Simulation summary

We ran DD-RSH-CAM on Li2O in Fm-3m and found that its calculated bandgap energy is 9.12 eV. As measured, it has an optical gap of 6.6 eV (optical absorption). We ran r²SCAN+rVV10 on the (02-21) surface of K3Bi2I6Br3 in P-3m1 (remark: perhaps lowered by a distortion) and found that its surface formation energy is 0.14 J/m^2. When Sc2ON in R-3m, rhombohedral is calculated with r²SCAN+rVV10, the V/N is 11.1 Å³/atom. When As16S17 in P1 is calculated with r2SCAN meta-GGA, the high-frequency dielectric constant ε_∞ (r2SCAN) is 5.57. When the (102) face of TaMo2 in I4/mmm, tetragonal is calculated with r2SCAN meta-GGA, the surface formation energy is 3.34 J/m^2. We ran r2SCAN meta-GGA on MoMn2P12 in C2/c, monoclinic and found that its ΔE_f is -0.34 eV atom⁻¹. When Tb2Ag2GaAl3 in P2/m, monoclinic (no spin) is calculated with r2SCAN meta-GGA, the ρ is 7.24 g/cm³ and the DOS at the Fermi level is 0.381 per eV per atom. When CsDyHgTe3 in Cmcm, orthorhombic is calculated with r²SCAN+rVV10, the lowest antisite pair formation energy is 1.74 eV.